formula, space group, system, expt., method, remark, result
tetragonal IrNiGe4, P4/mmm, -, -, MS0, -, formation energy -0.3 eV atom⁻¹
Sr2Fe2OS2Cl2, I4/mmm, -, -, r²SCAN+rVV10, -, density of states within about 0.2 eV of the Fermi energy 0.321 states/eV per atom; spin polarization around the Fermi energy -99.43 %; largest atomic spin magnetic moment 3.497 Bohr magnetons
TiMo2Ru3, P4/mmm, on the lattice of TiTa2Ru3, -, DFT (PBEsol), -, computed E_gap 0.0 eV
orthorhombic WSnO4, -, (001)-plane biaxial strain: +0.5%, "unstrained WSnO4 (α, Pnna): band gap = 1.7 eV (approximate)", DD-r²SCANH, -, computed E_gap 2.8 eV
monoclinic TeSe2, C2, uniaxially strained by +0.8% along [010], -, HSE06+D3, -, lowest zone-center optical phonon frequency (negative if imaginary) 94.30 cm-1
TaIrSi, F-43m, -, TaIrSi (Pnma): volume = 14.64 Å³/atom (diffraction), HSE06 hybrid DFT, -, volume per atom 17 Å³/atom
hexagonal Zr2Se, P6_3/mmc, (11-20)-plane biaxial strain: +1%, unstrained Zr2Se (Pnnm): volume = 19.98 Å³/atom (diffraction), TM, -, volume per atom 22 Å³/atom
tetragonal RuCoGa2, P4/mmm, -, -, r²SCAN+rVV10, -, volume per atom 13 Å³/atom
ilmenite-type cadmium metastannate, -, uniaxially strained by +0.75% along [11-20], -, MACE-MPA-0 (machine-learned potential), -, volume per atom 14 Å³/atom
trigonal AgAlTe2 (silver aluminum ditelluride), P3m1, -, -, HSE06 hybrid DFT, -, lattice parameter along the a axis 4.059 Å; c-axis lattice parameter 7.541 Å; theoretical density 6.021 g/cm3; average nearest-neighbor distance 2.760 Å; Ag–neighbour distance averaged over the 4 closest atoms 2.871 Å
monoclinic TlHSe, Pm, cell parameters taken from CsHSe, -, HSE06 hybrid DFT, -, computed E_gap 1.6 eV
chalcopyrite-type zinc germanium diphosphide, -, -, static permittivity = 11.48 (chalcopyrite), r²SCAN+D3(BJ), -, static relative permittivity 12
rhombohedral ordered Ge0.625Si0.375, R3m, uniaxially strained by +2.4% along [11-20], -, DFT (PBEsol), -, lowest zone-center optical phonon frequency (negative if imaginary) 55.91 cm-1
tetragonal HgBe4S5, I-4m2, uniaxially strained by -1% along [110], -, PBE0, -, computed E_gap 3.8 eV
monoclinic In3AlSbPAs2, Cm, -, -, r2SCAN meta-GGA, -, volume per atom 28 Å³/atom
triclinic Mg2Cd2Se3S, P1, -, -, SCAN+rVV10, -, volume per atom 25 Å³/atom
Sc2SnSe4, C2/m, -, -, DFT-LDA, -, formation energy -1.3 eV atom⁻¹
tetragonal CuCd2GaSe4, I-42m, -, -, DFT (PBEsol), -, lowest zone-center optical phonon frequency (negative if imaginary) 48.97 cm-1; average κL at room temperature 4.537 W m-1 K-1; phonon thermal conductivity κph in the plane normal to c at room temperature 4.655 W m-1 K-1; phonon thermal conductivity along the c-axis at room temperature 4.299 W m-1 K-1; orientation-averaged phonon thermal conductivity at room temperature for isotopically pure material 4.588 W m-1 K-1
rhombohedral Co3Si2, R-3m, cell parameters taken from Co3Ge2, -, HSE06 hybrid DFT, -, total magnetic moment per atom 1.0 μB per atom
trigonal CdSbAs, P3m1, -, -, mBEEF, -, volume per atom 25 Å³/atom
orthorhombic TiNbRu2, Cmcm, -, -, DFT-LDA, doubtful: it includes the strain energy of another functional's geometry, formation energy -0.5 eV atom⁻¹
trigonal MoCdInF6, P312, -, -, DFT (PBEsol), -, Debye temperature ΘD from the average sound velocity 181.6 K
monoclinic BaPdO3, C2/m, -, -, PBEsol0, -, computed E_gap 3.9 eV
orthorhombic BaSrMgAs2, Cmc2_1, at 0.5 GPa, -, DFT (PBEsol), doubtful, average ε∞ 9.321; orientationally averaged refractive index in the long-wavelength limit 3.053